DFT results

Calculations on La2S3 in P-3m1 with PBEsol yield a volume of 25.6 Å³/atom. As measured, La2S3 (Pnma) has a volume of 25.78 Å³/atom (diffraction).
Calculations on trigonal LaTiNi2Ge2 in P-3m1 with HSEsol+SOC yield a density of states within about 0.2 eV of the Fermi level of 0.406 states/eV per atom.